HSEsol gives Cd1 Hg3 Te4 (#215) a ΔH<sub>f</sub> of -0.33 eV/atom.

DD-RSH-CAM with spin-orbit coupling predicts that monoclinic strontium aluminate has a computed VBM–CBM gap of 8.36 eV. In the lab, it shows a band gap of 6.5 eV.

DFT-r2SCAN predicts that Cu4 Mg1 Sr1 (#216) has a magnetic moment of 0.00 Bohr magnetons per atom.

DFT-r2SCAN predicts that Ba2 O6 U1 Zn1 (#225) has a shear modulus G of 50 GPa and an elastic modulus (E) of 133 GPa.

DFT-r2SCAN gives Ge4 Hf5(021) (#62) a surface formation energy of 1.85 J m⁻².

r2SCAN+U gives beta-NiUO<sub>4</sub> a formation energy of a surface O vacancy of 3.69 eV.

the study of doping limits (r2SCAN, against HSE06's band edges) gives CdCN2 (R-3m) an n-type doping limit (E<sub>CBM</sub> − E<sub>F</sub>) of 1.03 eV, a p-type dopability limit above the valence band edge of 0.54 eV and a minimum of the electron and hole doping limits of 0.54 eV.

r2SCAN+rVV10 predicts that O1 Y3 Zr1 (#221) has a maximum local magnetic moment of 1.20 μB, a saturation magnetization of 0.00 T, a magnitude of the spin polarisation P at the Fermi energy of 0.00 % and a lowest energy among non-FM spin configurations, referenced to FM of -116 meV per magnetic atom.

DFT-r2SCAN predicts that the (11-21) surface of ZrOsGe (P-62m) has a r2SCAN-calculated energy of nondissociative adsorption of H<sub>2</sub> of -0.25 eV.

DFT-r2SCAN predicts that F6 Mg1 Rb2 Zn1 (#123) has a mass density of 4.57 g/cc, an energy relative to the most stable decomposition products of 1 meV/atom and an E<sub>coh</sub> per atom of 4.17 eV/atom.

DFT-r2SCAN predicts that Ti4TaN4 (I4/m) has an elongation of the equilibrium crystal shape of 1, a flatness of the equilibrium crystal habit of 1.081, a proportion of the equilibrium particle surface occupied by the dominant facet type of 65 %, an average surface energy of the equilibrium crystal shape of 1.74 J m⁻², a 5 nm particle formation energy of -1.531 eV/atom and a sphericity of the Wulff shape of 0.81.

r2SCAN0 gives Ca7Mg24AlO32 (Fmmm) a mean atomic volume of 10.2 Å^3/atom.

DFT-r2SCAN predicts that Co3 Li4 Nb2 O16 Ti3(010) (#8) has a r2SCAN-calculated energy of nondissociative adsorption of CH<sub>4</sub> of -0.22 eV.

DFT-r2SCAN predicts that Pd1 Sr4 Zn3 (#25) has a bulk modulus of 28 GPa.

DFT-r2SCAN gives the (40-1) surface of Fe4Rh3 (C2/m) a work function Φ of 4.63 eV.

r2SCAN+rVV10 gives As2 Ca1 Zn2(10-11) (#164) an IP of 4.03 eV.